First-principles data

LiAg2, (001) film, about 14 Å thick ({0001} on the underlying hexagonal axes) | PBE+D3(BJ) | electronic DOS in a window of about ±0.2 eV centered on the Fermi energy 0.299 states/eV per atom
Na<sub>3</sub>LiH<sub>8</sub>O<sub>4</sub>Cl<sub>4</sub> (C2/m) | DFT-PBE | formation energy from the elements -1.4 eV/atom
CoNiGeSi(010) surface (Pmc2<sub>1</sub>), 17.5 Å film | vdW-DF2 (remark: doubtful: it includes the strain energy of another functional's geometry) | γ<sub>surf</sub> 1.5 J m⁻²
beta-silicon nitride(0001) surface, 4.4 Å film | SCAN | theoretical min. direct gap 1.633 eV; vs observed: bulk Si3N4 (γ, spinel, Fd-3m): band gap 5.05 eV
Ta<sub>2</sub>NbTe<sub>6</sub>(010) surface (Cm), 7.2 Å film | DFT-PBE | γ<sub>surf</sub> 0.5 J m⁻²
RuCuAl4 (I422), (100) surface, 11.9 Å film | DFT-r2SCAN | electronic DOS in a window of about ±0.2 eV centered on the Fermi energy 0.433 states/eV per atom
indium(III) phosphide (InP) (I-4m2), lead at the indium position, under -0.5% of biaxial strain in the (001) plane, 1 in 16 | PBE+D3(BJ) (remark: doubtful) | cell spin magnetic moment 0.491 Bohr magnetons | maximum atom-resolved spin moment 0.051 Bohr magnetons
LiGaSe2 (Pna21), I substituting for Se (site 1 of 2), 1 in 16 | revTPSS | theoretical width of the largest electronic gap close to E<sub>F</sub> 1.975 eV | theoretical highest occupied to lowest unoccupied eigenvalue gap 0.065 eV; vs observed: undoped LiGaSe2 (Pna21): band gap 3.57 eV
WTi<sub>7</sub>N<sub>8</sub> (P-3m1), neutral interstitial oxygen atom, 32-atom cell | DFT-PBEsol | electronic DOS in a window of about ±0.4 eV centered on the Fermi energy 0.456 states/eV per atom
vanadium dioxide(B) (C2/m) | MACE-MPA-0 (machine-learned potential) | volume 12 Å^3/atom; vs observed: volume 11.42 Å³/atom (diffraction)
yttrium indium oxide (YInO<sub>3</sub>) (R32), neutral vacant yttrium site, 30-atom cell, from the pure elements | TPSS (remark: doubtful: it includes the strain energy of another functional's geometry) | defect formation enthalpy ΔH<sub>f</sub> 13.4 eV
AgCuAl (Imm2), neutral vacant silver site, 27-atom cell, from the pure elements | DFT (LDA) (remark: doubtful: it includes the strain energy of another functional's geometry) | defect formation enthalpy ΔH<sub>f</sub> 1.3 eV
TaSnSe<sub>4</sub> (P2/m), nanosheet, 2 layers | PBE+D3(BJ) | energy of cleavage 0.5 J m⁻²
δ-molybdenum mononitride (P6<sub>3</sub>mc), antimony at the molybdenum position (site 2 of 2), 1 in 16 | r2SCAN+SOC (remark: doubtful: it includes the strain energy of another functional's geometry) | substitutional energy 6.0 eV
NaBeAs (P6<sub>3</sub>/mmc) | HSE06@PBE | theoretical width of the largest electronic gap close to E<sub>F</sub> 2.022 eV | theoretical highest occupied to lowest unoccupied eigenvalue gap 2.022 eV
GeSi<sub>5</sub>N<sub>8</sub> (I-4), neutral vacant silicon site (site 1 of 2), 28-atom cell, from the pure elements | MACE-MPA-0 (machine-learned potential) | defect formation enthalpy ΔH<sub>f</sub> 10.4 eV
Ge<sub>2</sub>Si<sub>3</sub>C<sub>3</sub>Sn<sub>2</sub> (P3m1), nitrogen at the carbon position (site 1 of 3), 1 in 9 | DFT-PBEsol | electronic DOS in a window of about ±0.4 eV centered on the Fermi energy 0.144 states/eV per atom
BaMn<sub>2</sub>P<sub>2</sub> (I4/mmm), arsenic at the phosphorus position, 1 in 10 | DFT-r2SCAN | electronic DOS in a window of about ±0.4 eV centered on the Fermi energy 0.563 states/eV per atom | electron spin polarization in an energy window around E<sub>F</sub> -24.09 % | cell spin magnetic moment 17.88 Bohr magnetons | maximum atom-resolved spin moment 1.871 Bohr magnetons
ScCuSi (P-62m) | DFT-PBEsol | formation energy from the elements -0.7 eV/atom
VSn<sub>3</sub>S<sub>8</sub> (P-3m1), nanosheet, 1 layer | PBE+D3(BJ) | total magnetic moment per atom 0.1 μ_B/atom
CoSBr (Pmmn), sheet, 2 layers | WC+SOC | workfunction 5.7 eV
tantalum mononitride (TaN) (P6<sub>3</sub>/mmc), (10-10) surface, 10.0 Å film | DFT-PBEsol | γ<sub>surf</sub> 2.4 J m⁻²
Sc<sub>2</sub>CO(10-10) surface (R-3m), 4.6 Å film | DFT-r2SCAN | workfunction 3.8 eV
Al2AsSb (C222), neutral Sb-on-As antisite (site 2 of 2), 24-atom cell, from the pure elements | DFT-PBEsol | defect formation enthalpy ΔH<sub>f</sub> 0.8 eV